Computed values

vdW-DF-cx run on W2Zr2S5Se3 (P3m1) (remark: doubtful: it includes the strain energy of another functional's geometry) finished: formation enthalpy = -1.07 eV/atom
PBE+D3(BJ) run on tetragonal LaNaOS (P4/nmm) finished: formation enthalpy = -2.39 eV/atom
optB88-vdW run on rhombohedral AgCo3W2 (R-3m) (remark: doubtful: it includes the strain energy of another functional's geometry) finished: formation enthalpy = 0.45 eV/atom
PBEsol run on In3AlAs4 (Pmm2) finished: formation enthalpy = -0.25 eV/atom
PBEsol run on tetragonal Ba2CeS6W (P4/mmm) finished: formation enthalpy = -1.39 eV/atom
PET-OMAD-S (machine-learned potential) run on hexagonal niobium carbide (P63/mmc) finished: formation enthalpy = -0.55 eV/atom; vs lab value: NbC (Fm-3m): formation enthalpy -138.9 kJ/mol, or -0.7198 eV/atom (298 K)
r²SCAN run on L12 YAl3 (Pm-3m) finished: formation enthalpy = -0.45 eV/atom; vs lab value: YAl3 (P63/mmc): formation enthalpy -186 kJ/mol, or -0.481 eV per atom (give or take 0.019, at 298 K, by high-temperature Calvet calorimetry)
PET-OMat-S (machine-learned potential) run on CaHgGeSe3 (P-6) finished: formation enthalpy = -0.59 eV/atom
PET-MAD-S 1.6 (machine-learned potential) run on orthorhombic tungsten ditelluride (Pnma) (remark: doubtful: it includes the strain energy of another functional's geometry) finished: formation enthalpy = -0.11 eV/atom; vs lab value: WTe2 (Pmn21): formation enthalpy -38 kJ/mol (single crystal, 298.15 K, fluorine combustion calorimetry)
PBEsol run on rhombohedral LaLu2O6Y (R32) (remark: doubtful: it includes the strain energy of another functional's geometry) finished: formation enthalpy = -3.45 eV/atom
SCAN run on Ga4Al2P3N3 (Pm) (remark: doubtful: it includes the strain energy of another functional's geometry) finished: formation enthalpy = -0.53 eV/atom
PBEsol run on orthorhombic IrPtSi2 (Pmn21) (remark: doubtful: it includes the strain energy of another functional's geometry) finished: formation enthalpy = -0.78 eV/atom
MACE-MPA-0 (machine-learned potential) run on SrAl2Si2 (P-3m1) finished: formation enthalpy = -0.30 eV/atom
PBE run on monoclinic B3Cd4O10Sb (Cm) finished: formation enthalpy = -1.65 eV/atom
PBE run on rhombohedral CoPtSi4 (R-3m) finished: formation enthalpy = -0.46 eV/atom
r²SCAN run on Li2ClF (P4/mmm) finished: formation enthalpy = -2.43 eV/atom
LDA run on willemite-II silicon nitride (I-43d) finished: formation enthalpy = -1.41 eV/atom; vs lab value: Si3N4 (β, P63): formation enthalpy -827.8 kJ/mol
LDA run on monoclinic PtSe6SnTi (Cm) (remark: doubtful: it includes the strain energy of another functional's geometry) finished: formation enthalpy = -0.61 eV/atom
PBEsol run on BaMoP2O8 (C2/m) finished: formation enthalpy = -2.46 eV/atom
PBEsol run on rhombohedral KLiO6Ta2 (R3) finished: formation enthalpy = -2.72 eV/atom
PBEsol run on YSc2InN4 (Cmme) finished: formation enthalpy = -1.43 eV/atom
LDA run on TiSnS2Se2, sheet finished: formation enthalpy = -0.74 eV/atom
PBEsol run on rhombohedral CuGaSTe (R3m) finished: formation enthalpy = -0.34 eV/atom
MACE-MPA-0 (machine-learned potential) run on dibasic lead sulfate (O6Pb3S) (P21/m) (remark: doubtful: it includes the strain energy of another functional's geometry) finished: formation enthalpy = -1.49 eV/atom; vs lab value: formation enthalpy -334.4 kcal/mol (298 K)
PBE run on hexagonal CdLi (P-6m2) finished: formation enthalpy = -0.17 eV/atom
PET-OMat-S (machine-learned potential) run on trigonal HgPbS2 (P3m1) finished: formation enthalpy = -0.24 eV/atom
r²SCAN run on quaternary Heusler CoMnNiSn (remark: doubtful: it includes the strain energy of another functional's geometry) finished: formation enthalpy = -0.24 eV/atom
PBE run on cubic AgPd2Sn (F-43m) finished: formation enthalpy = -0.26 eV/atom
PBE run on trigonal PtS4Zr (P3m1) (remark: doubtful: it includes the strain energy of another functional's geometry) finished: formation enthalpy = -0.94 eV/atom
MACE-MPA-0 (machine-learned potential) run on tetragonal GeSi3W2 (I41md) finished: formation enthalpy = -0.24 eV/atom
r²SCAN+D3(BJ) run on tetragonal BiLuOS2 (P4/nmm) finished: formation enthalpy = -1.94 eV/atom
LAK run on ScGaN2 (Fd-3m) (remark: doubtful: it includes the strain energy of another functional's geometry) finished: formation enthalpy = -1.09 eV/atom